- Mg2MnAs2 [P-3m1, trigonal]: DFT (r2SCAN) calculated band gap 0.8 eV
- LiEuAlF6 [P2_1/c, monoclinic]: r2SCAN+U, with Eu²⁺ and U = 5 eV r2SCAN+U energy of the lowest unoccupied 4f state 15.0 eV, highest filled 4f level in r2SCAN+U 4.2 eV
- KLi2P [Fm-3m, cubic]: DFT (r2SCAN) cell volume per atom 18 Å³ per atom
- LaNiAm2O6 [P2/m, monoclinic]: DFT (r2SCAN) cell volume per atom 14 Å³ per atom
- NiAs-type rhodium monotelluride: r2SCAN+rVV10 calculated density 9.69 g/cm³, cohesion energy 4.52 eV per atom, density of states at the Fermi level 0.57 per eV per atom
- AgBI4 [I-4, tetragonal]: hybrid DFT (HSE06) calculated smallest direct gap 4.12 eV
- TiBi [P4/nmm]: DFT (PBE) formation energy -0.2 eV per atom
- CaV4O5 [I4/m, tetragonal]: DFT (r2SCAN) calculated density 5.11 g/cm³, E_compound − E_competing phases 65 meV/atom, cohesion energy 5.89 eV per atom
- silver indium disulfide [R-3m, rhombohedral]: r2SCAN+rVV10 shear modulus 26 GPa, E 70 GPa
- zinc-blende CdTe [F-43m]: r2SCAN+rVV10 formation energy -0.5 eV per atom [experiment: formation enthalpy = -99.6 kJ/mol (298 K)]
- calcium metavanadate [C2/m, monoclinic]: r2SCAN+U shear modulus 29 GPa, E 69 GPa
- Zr3Pd2Si3 [Cmcm]: DFT (PBE) calculated density 6.96 g/cm³, cohesion energy 5.93 eV per atom, density of states at the Fermi level 0.39 per eV per atom
- Tl2BaSe2 [P-3m1, trigonal]: DFT (r2SCAN) calculated density 6.52 g/cm³, E_compound − E_competing phases 12 meV/atom, cohesion energy 3.47 eV per atom
- HeAl2F6 [Fd-3m, cubic], start: r²SCAN: GW (G0W0 from r2SCAN) calculated band gap 14.4 eV
- Mg5V4O9 [Immm, orthorhombic]: DFT (r2SCAN) cell volume per atom 10 Å³ per atom
- NaCoGeO4 [P2/m]: DFT (r2SCAN) bulk modulus B 103 GPa
- GdRuB2 [Pnma, orthorhombic]: DFT (r2SCAN) cell volume per atom 13 Å³ per atom
- CoAlO3 [R32]: DFT (r2SCAN) calculated smallest direct gap 1.94 eV
- RbNaMn2P2 [P4mm]: DFT (r2SCAN) magnetic moment 0.0 μB/atom
- TmIn2Sn [P4/mmm, tetragonal]: the free ion's multiplets theoretical free-ion effective moment per f ion at 300 K 7.6 μ_B
- tetragonal Na3PS4 [P-421c]: hybrid DFT (HSE06) calculated band gap 3.4 eV [experiment: band gap = 4.05 eV (powder, UV-vis diffuse reflectance)]
- NbCuSiH [P4/nmm]: DFT (r2SCAN) bulk modulus B 171 GPa
- Be2PCl [Pna2_1, orthorhombic]: r2SCAN+rVV10 calculated density 2.19 g/cm³, cohesion energy 3.85 eV per atom
- EuIrIn4 [Cmcm, orthorhombic]: DFT (r2SCAN) largest local moment 6.83 μ_B, magnetisation μ_0M 0.00 T, magnitude of the spin polarization at the Fermi level 0.0 %, energetic preference for ferromagnetism over the lowest-lying alternative ordering -11 meV per magnetic atom